First-principles data

According to PET-OMat-S (machine-learned potential), NbNi9Ga2 [P4/mmm] has a bulk elastic modulus of 190 GPa.

At the GGA-PBEsol level, orthorhombic GeO<sub>4</sub>Sn [Cmmm, #65] (+0.75% biaxial strain in the (001) plane) shows a unit cell dimension a of 6.499 Å, a b lattice parameter of 6.611 Å, a c of 3.045 Å, a volumetric mass density of 6.482 g/cm³, a mean NN distance of 1.936 Å and a shortest bond length from O to its first coordination sphere of 1.898 Å.

According to PBE+D3(BJ), orthorhombic Mo<sub>3</sub>Se<sub>8</sub>W [Imm2, #44] (+1.6% biaxial strain in the (010) plane, other dimensions held) (remark: doubtful) has a m<sub>e</sub>* of 0.58 m_e.

According to r²SCAN, MoN [P63/mmc] (+2.4% uniaxial strain along [0001]) has an average strain perpendicular to the loading direction of -0.584 %.

At the GGA-PBE level, chalcopyrite BeSiN2 [I-42d] (+0.8% uniaxial strain along [001]) shows a calculated minimum direct band gap of 3.615 eV.

At the HSE level, rhombohedral MgSSeSn [R3m, #160] shows a calculated band gap of 0.9 eV.

At the r²SCAN level, orthorhombic FeHf<sub>2</sub>KO<sub>6</sub> [Amm2, #38] (remark: not the ground state) shows a m<sub>e</sub>* of 5.33 m_e.

At the GGA-PBEsol level, rhombohedral AgAsSe<sub>2</sub> [R-3m, #166] shows an E<sub>f</sub> of -0.1 eV atom⁻¹. As measured, AgAsSe2 (phase not stated) has a formation enthalpy of -54.4 kJ/mol, or -0.141 eV/atom (298 K, EMF).

At the SCAN level, PdNi3GeSi3 [Pm] (remark: doubtful: it includes the strain energy of another functional's geometry) shows an E<sub>f</sub> of -0.5 eV atom⁻¹.

At the GGA-PBE level, 15R-CSi shows a minimum optical phonon frequency ω<sub>min</sub> at the Γ point (imaginary modes negative) of 162.8 cm-1, an orientationally averaged electronic relative permittivity ε<sub>r</sub>,∞ of 7.114, a mean long-wavelength refractive index of 2.667 and a n<sub>e</sub> − n<sub>o</sub> of 0.049. Experiment gives it an electronic permittivity of 6.52 (15R, in the basal plane, 300 K) and a refractive index of 2.65 (15R, in the basal plane). Experiment gives CSi (15-layer polytype, R3m) a size of the birefringence of 0.0474 (doped, at 584 nm, interference fringes in a prism).

According to MACE-MPA-0 (machine-learned potential), monoclinic Ga<sub>3</sub>P<sub>2</sub>Sb [P2/m, #10] has an atomic volume of 19 A^3/atom.

At the MACE-MPA-0 (machine-learned potential) level, tetragonal Ge<sub>2</sub>Si<sub>2</sub>TaW [P4mm, #99] shows an E<sub>f</sub> of -0.2 eV atom⁻¹.

According to GGA-PBEsol, orthorhombic Al<sub>2</sub>CsGe<sub>2</sub>La [Pmm2, #25] (+2.4% biaxial strain in the (001) plane) has a density of states within about 0.2 eV of the Fermi energy of 0.583 states/eV per atom.

According to GGA-PBEsol, rhombohedral AsTe<sub>3</sub> [R3m, #160] has a calculated band gap of 0.0 eV.

According to r²SCAN, monoclinic O<sub>6</sub>Si<sub>2</sub>Sn [C2, #5] has a calculated band gap of 4.1 eV.

At the GGA-PBE level, orthorhombic Mn<sub>3</sub>SeTe<sub>2</sub> [Imm2, #44] (on the lattice of Zn3SeTe2) shows a density of states within about 0.2 eV of the Fermi energy of 0.612 states/eV per atom, a degree of spin polarisation around E<sub>F</sub> of -41.83 % and a highest spin moment of any atom of 4.622 μB.

At the r²SCAN level, B1 INa (remark: without LO-TO splitting) shows a highest-frequency Γ mode without LO–TO splitting of 105 cm-1. When INa (Fm-3m) is measured, the highest zone-centre phonon is 115 cm⁻¹ (film, far-infrared transmission).

At the GGA-PBE level, trigonal NiO<sub>3</sub>Zn<sub>2</sub> [P-3m1, #164] (-3% biaxial strain in the (0001) plane) shows an atomic volume of 10 A^3/atom.

At the GGA-PBEsol level, monoclinic AlAsCr<sub>2</sub> [P2<sub>1</sub>, #4] (+1.5% biaxial strain in the (100) plane) shows a density of states within about 0.2 eV of the Fermi energy of 0.874 states/eV per atom, a degree of spin polarisation around E<sub>F</sub> of 15.17 %, a highest spin moment of any atom of 1.391 μB, an elastic strain energy of 4.812 meV/atom and a mean in-plane stress σ<sub>∥</sub> (positive = tensile) of 4.000 GPa.

At the LDA level, monoclinic Al<sub>4</sub>Co<sub>2</sub>Ti [Cm, #8] shows a density of states within about 0.2 eV of the Fermi energy of 0.635 states/eV per atom.

At the PET-OMat-S (machine-learned potential) level, tetragonal Mn<sub>6</sub>N<sub>2</sub>OsPt [P4/mmm, #123] shows an E<sub>f</sub> of -0.3 eV atom⁻¹.

At the GGA-PBEsol level, trigonal Pb<sub>2</sub>Se<sub>3</sub>Sn [P-3m1, #164] shows an atomic volume of 28 A^3/atom.

According to GGA-PBE, monoclinic InN<sub>2</sub>Sc [Cm, #8] (-2.25% uniaxial strain along [010]) has an atomic volume of 12 A^3/atom.

At the PET-OMat-S (machine-learned potential) level, rhombohedral NiPtSi<sub>4</sub> [R-3m, #166] shows a minimum optical phonon frequency ω<sub>min</sub> at the Γ point (imaginary modes negative) of 55.04 cm-1.